How well do first-principles methods describe C6H8Cl2N2O2Zn (Pc)?

Volume. Calculations give 11.41 Å³/atom with r2SCAN+rVV10. Measurements give 12.05 Å³/atom (296 K, diffraction).